First-principles data

fluorite CdF<sub>2</sub> / OFR2 / longitudinal speed of sound 4.91 km/s / transverse speed of sound 2.25 km/s / Debye temperature 317 K; vs measured: longitudinal speed of sound = 4.838 km/s (fluorite, 295 K, Hill average of single-crystal constants, ultrasonic pulse), transverse speed of sound = 2.26 km/s (fluorite, 295 K, Hill average of single-crystal constants, ultrasonic pulse), Debye temperature = 328 K
RbTi2(PO4)3 (space group R-3c) / BLYP / volume 13.9 Å³ per atom; vs measured: volume = 12.97 Å³/atom (295 K, diffraction)
W<sub>5</sub>B<sub>21</sub> (space group P6<sub>3</sub>/m, #176) / rev-vdW-DF2 / bulk modulus 286 GPa
Ca2CuO3 (space group Immm) / DFT-PBE / elastic constant C33 245 GPa / elastic constant C44 99.5 GPa / elastic constant C66 32.9 GPa
Co<sub>3</sub>O<sub>4</sub> (space group Fd-3m, #227) / HSEsol / calculated least direct gap 3.39 eV
BiCuOSe (space group P4/nmm), on the r2SCAN structure / DFT-HSE06 / calculated band gap 1.11 eV; vs measured: band gap = 0.8 eV (ZrCuSiAs type)
CoPS<sub>3</sub> (space group C2/m, #12) / PBE0 / calculated band gap 3.64 eV
kosmochlor (CrNaSi<sub>2</sub>O<sub>6</sub>) / r2SCANh / isotropic shear modulus 82.7 GPa / isotropic Young's modulus 206 GPa / isotropic Poisson's ratio 0.248 / elastic constant C11 237 GPa / elastic constant C12 95.6 GPa / elastic constant C13 61.7 GPa